{"compound": "ordered In0.5Ga0.25Al0.25P", "space_group": "R3m, rhombohedral", "method": "HSE06", "cell volume per atom [Å³ per atom]": 23.0}
{"compound": "ordered Hf1.5Zr0.5CN", "space_group": "Cmmm, orthorhombic", "method": "HSE06", "mean density of states in a window of roughly ±0.2 eV centred on E_F [states/eV per atom]": 0.206}
{"compound": "RuCo2Ni2", "space_group": "R-3m", "method": "LDA", "mean density of states in a window of roughly ±0.2 eV centred on E_F [states/eV per atom]": 1.330, "spin polarisation in the vicinity of the Fermi level [%]": -35.98, "highest spin magnetic moment among all atomic sites [μB]": 1.589}
{"compound": "RbLiSnCl6", "space_group": "P312", "method": "r2SCAN+D3(BJ)", "min. optical phonon freq. at Γ (imag. as negative) [cm-1]": 51.24, "direction-averaged optical dielectric constant": 2.591, "long-wavelength refractive index n_∞ averaged over polarisation directions": 1.610, "double refraction (n_e − n_o)": -0.072}
{"compound": "TaYO4", "space_group": "Cmc21, orthorhombic", "method": "PBEsol", "E_f [eV/atom]": -3.26, "measured": "TaYO4 (M' monoclinic, P2/c): formation enthalpy -2067 kJ/mol (powder, 298 K, oxide melt solution calorimetry with literature oxide enthalpies)"}
{"compound": "In4N3As", "space_group": "P3m1, trigonal", "system": "-1.2% strain applied along the [0001] axis", "method": "PBEsol", "calculated bandgap energy [eV]": 0.00}
{"compound": "V4SnC2Se", "space_group": "P-6m2", "method": "PET-MAD-S 1.6 (machine-learned potential)", "cell volume per atom [Å³ per atom]": 12.9}
{"compound": "ordered Sc2P0.5As0.5Bi", "space_group": "P2/m, monoclinic", "method": "r2SCAN+SOC", "mean density of states in a window of roughly ±0.2 eV centred on E_F [states/eV per atom]": 0.250}
{"compound": "ordered ZnS0.25Se0.5Te0.25", "space_group": "Pmm2, orthorhombic", "method": "Stillinger-Weber (force field)", "polycrystalline shear modulus in the Voigt-Reuss-Hill approximation [GPa]": 35.15, "Hill-averaged Young's modulus [GPa]": 92.39, "maximum zone-centre phonon frequency ω_max of the modelled cell [cm-1]": 429.4, "ν_VRH": 0.314, "polycrystalline longitudinal elastic wave velocity v_l [km/s]": 5.042, "polycrystalline shear wave velocity [km/s]": 2.625}
{"compound": "rock-salt GaN", "method": "TM", "cell volume per atom [Å³ per atom]": 9.5, "measured": "GaN (P63mc): volume 11.52 Å³/atom (diffraction)"}
{"compound": "Cs2Ag2HfSe4", "space_group": "C222", "method": "LDA", "calculated bandgap energy [eV]": 1.50}
{"compound": "ReCaF6", "space_group": "R-3m, rhombohedral", "system": "in the unit cell of SrReF6", "method": "DD-RSH-CAM", "calculated bandgap energy [eV]": 9.04}
{"compound": "Hf2ZrSSe5", "space_group": "P3m1, trigonal", "system": "under an applied pressure of 0.5 GPa", "method": "r2SCAN+rVV10", "remark": "without LO-TO splitting", "ω_max(Γ) [cm-1]": 321}
{"compound": "Sr2PbO4-type SnCd2O4", "system": "+0.75% strain applied along the [001] axis", "method": "PBEsol", "cell volume per atom [Å³ per atom]": 12.7, "measured": "unstrained SnCd2O4 (Pbam): volume 12.51 Å³/atom (diffraction)"}
{"compound": "AlScCu2Se4", "space_group": "I-42m, tetragonal", "method": "PBEsol", "cell volume per atom [Å³ per atom]": 22.3}
{"compound": "Mg3PtPd2", "space_group": "P4/mmm", "method": "PBEsol", "B_0 [GPa]": 115}
{"compound": "SnK2H6", "space_group": "P-3m1, trigonal", "method": "PET-OMat-S+D3(BJ) (machine-learned potential)", "cell volume per atom [Å³ per atom]": 13.9}
{"compound": "AgMgCsTe2", "space_group": "I-4m2, tetragonal", "method": "PET-OMat-S (machine-learned potential)", "cell volume per atom [Å³ per atom]": 34.7}
{"compound": "Ga2CuTa", "space_group": "P4/mmm, tetragonal", "method": "LDA", "remark": "without LO-TO splitting", "ω_max(Γ) [cm-1]": 248}
{"compound": "TlYGeI6", "space_group": "P312, trigonal", "method": "LDA", "conduction-band effective mass [m_e]": 0.63}
{"compound": "ordered Mg0.875Zn0.125", "space_group": "P-6m2, hexagonal", "method": "PBEsol", "cell volume per atom [Å³ per atom]": 21.1}
{"compound": "PdV3Ti2", "space_group": "R-3m, rhombohedral", "method": "HSE12", "mean density of states in a window of roughly ±0.2 eV centred on E_F [states/eV per atom]": 0.496}
{"compound": "ordered Mg0.2Zn0.8O", "space_group": "I4/mmm, tetragonal", "system": "+1.5% equibiaxial strain in (100), other strain components zero", "method": "optB88-vdW", "calculated bandgap energy [eV]": 1.28, "measured": "Mg0.2Zn0.8O (alloy, wurtzite, P63mc): optical gap 3.75 eV (film, 300 K, nominal composition, Mg fraction 0.1725 by EDX, Tauc plot of absorption)"}
{"compound": "CuLa3N3", "space_group": "P4/mmm, tetragonal", "method": "r2SCAN+SOC", "mean density of states in a window of roughly ±0.2 eV centred on E_F [states/eV per atom]": 0.203}
{"compound": "Ge2Pb7C", "space_group": "R3m, rhombohedral", "method": "HSE06", "cell volume per atom [Å³ per atom]": 32.7}
{"compound": "ordered Sc0.5Al0.5N", "space_group": "R-3m, rhombohedral", "system": "under an applied pressure of 7.5 GPa", "method": "r2SCAN", "remark": "without LO-TO splitting", "ω_max(Γ) [cm-1]": 727}
{"compound": "AsOF", "space_group": "Pna21, orthorhombic", "system": "under uniaxial strain of +3% in the [001] direction, other dimensions fixed", "method": "rVV10", "remark": "doubtful: it relaxed to a cell whose proportions differ from the given one's by over 8%", "strain-induced change in total energy [meV atom⁻¹]": 1.034, "applied uniaxial stress (σ > 0 for tension) [GPa]": 0.687}
{"compound": "hexagonal WC", "space_group": "P-6m2, hexagonal", "method": "r2SCAN", "a [angstrom]": 2.912, "c-axis lattice parameter [angstrom]": 2.836, "ρ_calc [g/cc]": 15.61, "average nearest-neighbor distance [angstrom]": 2.199, "mean interatomic distance between carbon and its 6 nearest neighbouring atoms [angstrom]": 2.199, "measured": "a = 2.906, c = 2.837 Å (simple hexagonal, 298 K), density 15.8 g/cm³ (hexagonal, X-ray density)"}
{"compound": "IrCoGe2", "space_group": "Pmn21, orthorhombic", "system": "under uniaxial strain of +2% in the [010] direction, other dimensions fixed", "method": "HSE06", "remark": "doubtful: it relaxed to a cell whose proportions differ from the given one's by over 8%; without LO-TO splitting", "ω_max(Γ) [cm-1]": 311}
{"compound": "YMgTlCl6", "space_group": "P312, trigonal", "method": "vdW-DF2", "polycrystalline shear modulus in the Voigt-Reuss-Hill approximation [GPa]": 7.89, "Hill-averaged Young's modulus [GPa]": 20.90, "elastic stiffness constant C11 [GPa]": 43.26, "elastic stiffness constant C12 [GPa]": 22.51, "elastic stiffness constant C13 [GPa]": 14.59}
{"compound": "ordered RbSi0.5Ge0.5H3", "space_group": "Pm, monoclinic", "method": "N12", "calculated bandgap energy [eV]": 2.36}
{"compound": "Mg2PtGaO6", "space_group": "R3", "method": "PBEsol", "mean density of states in a window of roughly ±0.4 eV centred on E_F [states/eV per atom]": 0.438, "polycrystalline shear modulus in the Voigt-Reuss-Hill approximation [GPa]": 78.40, "Hill-averaged Young's modulus [GPa]": 205.9, "elastic stiffness constant C11 [GPa]": 299.1, "elastic stiffness constant C12 [GPa]": 140.0, "elastic stiffness constant C13 [GPa]": 130.3}